Calculated properties

## ZrVN₂ [#187], P = 7.5 GPa
r2SCAN meta-GGA results
atomic volume: 10 Å^3/atom

## In2SeS [P21/m]
PBE+D3(BJ) results
atomic volume: 25 Å^3/atom

## beta-Si₃N₄, -0.8% biaxial strain parallel to (101̄0)
RPBE results
atomic volume: 11 Å^3/atom
lab value: unstrained Si3N4 (P63/m): volume = 10.39 Å³/atom (200 K, diffraction)

## berlinite (AlPO₄), uniaxially strained by -3% along [112̄0]
GGA-PBEsol results
atomic volume: 13 Å^3/atom
lab value: unstrained AlPO4 (P3121): volume = 12.86 Å³/atom (diffraction)